{"formula": "AlCo₂Si", "sg": "Fm-3m", "xc": "Meep, on r2SCAN", "wire-grid extinction ratio at 365 nm [dB]": 26.4, "wire-grid transmittance at 365 nm [%]": 65}
{"formula": "AgCr(SO4)2", "sg": "C2/m", "xc": "r2SCAN+U", "highest vibration at Γ, without the longitudinal shift [cm⁻¹]": 1276, "share of the strongest infrared line in the strength of all [%]": 33, "strength of the strongest infrared line [km/mol per formula unit]": 3274, "strength per volume of all the infrared lines [km/mol per Å³]": 65.97, "frequency of the strongest infrared line [cm⁻¹]": 972}
{"formula": "MgSc4S7", "sg": "Cm", "case": "(31-1) surface", "xc": "r2SCAN+rVV10", "surface energy [J/m2]": 0.8}
{"formula": "HfIrZn", "sg": "Pnma", "xc": "r²SCAN", "formation energy [eV/atom]": -0.7}
{"formula": "tetragonal barium tungstate", "xc": "r2SCANh", "computed least direct gap [eV]": 6.22, "computed band gap with spin-orbit coupling [eV]": 6.12, "density [g/cm³]": 6.36, "energy above competing phases [meV/atom]": -92, "expt.": "density = 6.4 g/cm³ (tetragonal)"}
{"formula": "(001)-oriented BaCaP₂Zn surface", "sg": "Cmc2₁", "xc": "r2SCAN+rVV10", "remark": "may be polar", "surface energy [J/m2]": 0.9}
{"formula": "Ca₃Mg₂Ni₁₃", "sg": "R-3m", "xc": "r2SCAN+rVV10", "volume [Å³/atom]": 14}
{"formula": "N₂O₃Zr₈", "sg": "C2/m", "xc": "Meep, on r2SCAN", "wire-grid extinction ratio at 248 nm [dB]": 26.1, "wire-grid transmittance at 248 nm [%]": 44}
{"formula": "Y3InO6", "sg": "R-3", "case": "(21-34) surface", "xc": "r²SCAN", "surface energy [J/m2]": 1.3}
{"formula": "wurtzite-stannite Cu₂HgS₄Si", "xc": "r²SCAN", "electron-phonon coupling λ with 0.1 holes per atom in r2SCAN": 0.29, "logarithmic mean energy of the phonons that couple with 0.1 holes per atom in r2SCAN [meV]": 14.0, "superconducting temperature by anisotropic theory with 0.1 holes per atom in r2SCAN [K]": 0.0, "superconducting temperature with 0.1 holes per atom in r2SCAN [K]": 0.0}
{"formula": "Sr3Ga3Ge2TaO14", "sg": "P321", "xc": "DD-RSH-CAM with spin-orbit coupling", "computed excess of the least direct gap over the band gap by DD-RSH-CAM [eV]": 0.08}
{"formula": "Ga₂SiTe", "sg": "I-42d", "xc": "HSE", "computed band gap [eV]": 1.4}
{"formula": "CoO₈Te₃Zn", "sg": "C2", "xc": "r2SCAN+U", "formation energy [eV/atom]": -1.3}
{"formula": "Sc3SeS2", "sg": "P63mc", "xc": "r²SCAN", "volume [Å³/atom]": 19}
{"formula": "LaOS", "sg": "Cmce", "xc": "r2SCAN+rVV10", "formation energy [eV/atom]": -2.9}
{"formula": "Sc3Ge7", "sg": "Cmmm", "case": "(131) surface", "xc": "r²SCAN", "surface energy [J/m2]": 0.9}
{"formula": "HfIn₂Zr₉", "sg": "P4/mmm", "xc": "Eliashberg theory (on r2SCAN's linear response, with PBEsol's spin-orbit correction)", "Sommerfeld coefficient γ in r2SCAN, with any correction for spin-orbit coupling [mJ/(mol K²)]": 37.05, "superconducting temperature by anisotropic Eliashberg theory in r2SCAN, with any correction for spin-orbit coupling [K]": 1.7, "electron-phonon coupling λ": 0.56, "superconducting temperature by isotropic Eliashberg theory [K]": 1.7, "spread of the superconducting gap over the Fermi surface in r2SCAN, with any correction for spin-orbit coupling [%]": 41, "London penetration depth without defects in r2SCAN, with any correction for spin-orbit coupling [nm]": 89}
{"formula": "Dy₃O₃Sb", "sg": "C2/m", "xc": "r2SCAN0", "remark": "4f moments left out", "magnetic moment [μB/atom]": 0.0}
{"formula": "BiScO3", "sg": "C2/c", "xc": "Boltzmann equation in r2SCAN+rVV10", "share of the lattice thermal conductivity that is tunnelling between modes at 300 K by the Boltzmann equation in r2SCAN [%]": 21.11, "ratio of the best direction's lattice thermal conductivity to the worst's at 300 K by the Boltzmann equation in r2SCAN": 1.25, "lattice thermal conductivity in its worst direction at 300 K by the Boltzmann equation in r2SCAN [W/(m K)]": 2.15, "mean width of the phonons, as a share of their frequency, at 300 K by the Boltzmann equation in r2SCAN [%]": 3.17, "mean lattice thermal conductivity at 300 K by the Boltzmann equation in r2SCAN [W/(m K)]": 2.36}
{"formula": "Gd3Y5O12", "sg": "P1", "xc": "HSE06, on the structure from r2SCAN, of the electrons alone, at long wavelengths", "birefringence": 0.001, "refractive index": 1.903}
{"formula": "ilmenite-type manganese metastannate", "xc": "Boltzmann equation in r2SCAN+U", "remark": "without scattering by spins", "ratio of the lattice thermal conductivity in r2SCAN+U at 300 K in the best direction to that in the worst": 1.33, "lattice thermal conductivity in r2SCAN+U at 300 K in the worst direction [W/(m K)]": 7.04, "mean lattice thermal conductivity at 300 K by the Boltzmann equation in r2SCAN+U [W/(m K)]": 8.58}
{"formula": "Au₂Sc", "sg": "I4/mmm", "xc": "Meep, on r2SCAN", "wire-grid extinction ratio at 365 nm [dB]": 22.4, "wire-grid transmittance at 365 nm [%]": 66}
{"formula": "Pd (palladium)", "sg": "Fm-3m", "xc": "r²SCAN", "shear modulus [GPa]": 58, "Young's modulus [GPa]": 157, "expt.": "shear modulus = 43 GPa (polycrystal, coarse-grained, fully dense), Young's modulus = 117 GPa (99.5% purity)"}
{"formula": "NaNbSe₂", "sg": "P6₃/mmc", "xc": "HSE", "computed band gap [eV]": 1.0}
{"formula": "Ca₂SnO₄ (calcium orthostannate)", "sg": "Pbam", "xc": "r2SCAN with the gap of HSE06, with independent particles", "film's extinction coefficient k at 193 nm": 0.25, "film's refractive index n at 193 nm": 2.24}
{"formula": "Na₈O₁₈Si₇", "sg": "R-3c", "xc": "HSE", "computed band gap [eV]": 6.5}
{"formula": "Cu2ZnSiTe3S", "sg": "Cm", "case": "temperature: 300", "xc": "Boltzmann equation in r2SCAN", "mean lattice thermal conductivity at 300 K by the Boltzmann equation in r2SCAN [W/(m K)]": 6.00, "lattice thermal conductivity in its worst direction at 300 K by the Boltzmann equation in r2SCAN [W/(m K)]": 5.52, "ratio of the best direction's lattice thermal conductivity to the worst's at 300 K by the Boltzmann equation in r2SCAN": 1.16, "mean width of the phonons, as a share of their frequency, in r2SCAN at 300 K [%]": 1.7, "share of the lattice thermal conductivity that is tunnelling between modes in r2SCAN at 300 K [%]": 1.18}
{"formula": "SSeSi", "sg": "Ima2", "xc": "r2SCAN+rVV10", "formation energy [eV/atom]": -0.6}
{"formula": "D022 tantalum trialuminide", "sg": "I4/mmm", "xc": "r²SCAN", "shear modulus [GPa]": 115, "Young's modulus [GPa]": 272}
{"formula": "defect chalcopyrite zinc indium telluride", "xc": "r2SCAN+rVV10", "lattice thermal conductivity along a at 300 K by the Boltzmann equation in r2SCAN [W/(m K)]": 3.60, "lattice thermal conductivity along b at 300 K by the Boltzmann equation in r2SCAN [W/(m K)]": 3.60, "lattice thermal conductivity along c at 300 K by the Boltzmann equation in r2SCAN [W/(m K)]": 3.38, "free path beyond which half of the heat is carried at 300 K by the Boltzmann equation in r2SCAN [nm]": 67.0, "mean lattice thermal conductivity with one isotope of each element at 300 K by the Boltzmann equation in r2SCAN [W/(m K)]": 3.58, "share of the heat-carrying phonons' scattering that is by four-phonon collisions at 300 K by the Boltzmann equation in r2SCAN [%]": 9.9, "expt.": "thermal conductivity = 2.1 W/(m K) (300 K)"}
{"formula": "LaNiP", "sg": "P6₃/mmc", "xc": "r2SCAN, Reuss's bound at 300 K", "Reuss bulk modulus at 300 K by r2SCAN [GPa]": 107.2}
{"formula": "(100)-oriented HgTe₄Y₅ surface", "sg": "I4/m", "xc": "r2SCAN+rVV10", "surface energy [J/m2]": 0.9}